DFT results

formula & space group & method & Debye temperature ΘD from the average sound velocity [K] & experiment \\
\hline
Cd3ZnSe4 & R3m & LDA & 184.9 & - \\
cubic rhenium trioxide & Pm-3m & GGA-PBEsol & 593.1 & Debye temperature 327 K (cubic ReO3 type, calorimetric, specific heat) \\
YBaSe2H & P4/mmm & r²SCAN & 281.3 & - \\
NaAgI6 & P-1 & r²SCAN & 88.28 & - \\
In2CuV & P4/mmm & r²SCAN & 338.4 & - \\
Sc2SbTe & R-3m & LDA & 305.3 & - \\
SrCu3Ge4O12 & Im-3 & GGA-PBEsol & 676.2 & - \\
Ni3Co3MoTa & Amm2 & r²SCAN & 476.9 & - \\
CeNF & R-3m & GGA-PBEsol & 417.8 & - \\
AgScSrTe3 & Cmcm & MACE-MPA-0+D3(BJ) (machine-learned potential) & 200.2 & - \\
CoTiGe & P6_3/mmc & MACE-MPA-0 (machine-learned potential) & 402.2 & - \\
RuCrTa2 & P4/mmm & GGA-PBEsol & 368.0 & - \\
CdSbSe2Cl & C2/m & GGA-PBEsol & 195.0 & - \\
NaNCO & Cmcm & r2SCAN+rVV10 & 359.6 & - \\
BiPtSe & Pmn2_1 & GGA-PBEsol & 188.8 & - \\
CsCl-type CoTi & - & r²SCAN & 506.6 & Debye temperature 400 K (from elastic constants, quoted from Siethoff) \\